Simulation summary

hcp hafnium / HSE06+D3 / modulus of elasticity in shear (isotropic): 76.8 GPa / polycrystalline Young's modulus E: 189 GPa / isotropic Poisson's ratio: 0.232 / second-order elastic constant C11: 218 GPa / second-order elastic constant C12: 70.7 GPa / second-order elastic constant C13: 63.9 GPa [measured: shear modulus 54.7 GPa (298 K, ultrasonic interferometry), Young's modulus 138 GPa (hcp, 294 K), Poisson's ratio 0.289 (hcp), C11 181 GPa (hcp, single crystal), C12 77 GPa (hexagonal, single crystal, 298 K), C13 65.8 GPa (hcp, single crystal, 73 K, contains 4.1 mass% Zr)]
sodium trititanate (Na2Ti3O7) (space group P21/m) / r2SCAN+D4 / unit-cell parameter a: 8.529 Å / lattice parameter b: 3.777 Å / cell length c: 9.115 Å / lattice parameter β: 101.78 deg
indium arsenide (InAs) / DFT-PBEsol / longitudinal acoustic velocity (v_L): 4.04 km s⁻¹ / transverse sound velocity: 2.18 km s⁻¹ / Θ_D: 236 K [measured: longitudinal speed of sound 4.2 km/s, transverse speed of sound 2.35 km/s, Debye temperature 247 K (zinc blende)]
thallium chloride (TlCl) (space group Pm-3m) / BEEF-vdW / second-order elastic constant C33: 34.8 GPa / second-order elastic constant C44: 4.6 GPa / second-order elastic constant C66: 4.6 GPa [measured: C44 7.6 GPa (single crystal)]
Fe2SiO4 (space group Pnma) / PBE0 / calculated E_g: 3.92 eV
2H-tin disulfide (space group P-3m1) / PBE+D3, under hydrostatic pressure / incompressibility: 26 GPa [measured: bulk modulus 27.9 GPa]
lithium thiogallate (LiGaS2) (space group Pna21) / optB88-vdW / calculated E_g: 2.88 eV [measured: band gap 4.15 eV (orthorhombic Pna21, single crystal, optical absorption)]
yttrium chloride (YCl3) (space group C2/m) / r2SCAN0 / calculated minimum direct band gap: 7.41 eV
B4Cr3 (space group Immm) / DFT-PBE / unit-cell parameter a: 2.939 Å / lattice parameter b: 2.919 Å / cell length c: 13.018 Å [measured: a = 2.952, b = 2.986, c = 13.02 Å (diffraction, on the paper's own axes)]
c-boron nitride / HSEsol / second-order elastic constant C33: 851 GPa / second-order elastic constant C44: 491 GPa / second-order elastic constant C66: 491 GPa [measured: C44 480 GPa (cubic)]
spinel LiO4Ti2 (space group Fd-3m) / AM05 (remark: without LO-TO splitting) / highest optical phonon frequency at Γ: 628 cm^-1 [measured: LiO4Ti2 (Fd-3m): highest zone-centre phonon 625.4 cm⁻¹ (film, 294 K, polarised Raman scattering)]
CdGe2Na2S6 (space group Cc) / revPBE (remark: it relaxed far from the starting structure) / unit-cell parameter a: 8.166 Å / lattice parameter b: 12.890 Å / cell length c: 12.177 Å / lattice parameter β: 100.71 deg
orthorhombic perovskite neodymium gallate / PBE+D3 (remark: 4f levels left out) / calculated minimum direct band gap: 3.77 eV [measured: smallest direct gap 6.29 eV (generalized ellipsometry)]
tetragonal magnesium hydride, r2SCAN-optimized structure / HSE06 with spin-orbit coupling / calculated minimum direct band gap: 5.78 eV
Ba2B6O9(OH)4 (space group P21) / r2SCAN+D4 / V/N: 9.8 Å³ per atom [measured: volume 9.86 Å³/atom (296 K, diffraction)]
indium nitride (InN) / DFT-r2SCAN / incompressibility: 139 GPa [measured: bulk modulus 126 GPa (wurtzite)]
cerium dialuminide (CeAl2) (space group Fd-3m) / B3LYP / total magnetic moment per atom: 0.36 μB per atom
KS8Sb5 (space group Pc) / optB86b-vdW / V/N: 25.6 Å³ per atom
tricalcium tungstate (Ca3WO6) (space group P21/c) / DFT-r2SCAN / formation energy from the elements: -3.07 eV per atom [measured: formation enthalpy -2930.5 kJ/mol (298 K)]
cubic Y2O3 (space group Ia-3) / PET-OMat, Reuss's bound at 300 K, on a structure that the potential relaxed and DFT didn't / incompressibility: 132 GPa [measured: bulk modulus 145 GPa]
dibismuth trimolybdenum dodecaoxide (Bi2Mo3O12) (space group P21/c) / DFT-r2SCAN (remark: of the electrons alone, at long wavelengths) / refractive index: 2.25 / optical birefringence: 0.151
cubic rubidium hexaiodotellurate / revPBE+D3 / formation energy from the elements: -0.79 eV per atom
Ni3Ti-type Pd3Zr / PBE+D3 / formation energy from the elements: -0.86 eV per atom [measured: formation enthalpy -337.6 kJ/mol (powder, direct synthesis calorimetry)]
spherocobaltite (cobalt carbonate) / revPBE+D3, Reuss's bound, as under hydrostatic pressure (remark: D3 may have made this false) / incompressibility: 115 GPa [measured: bulk modulus 125 GPa]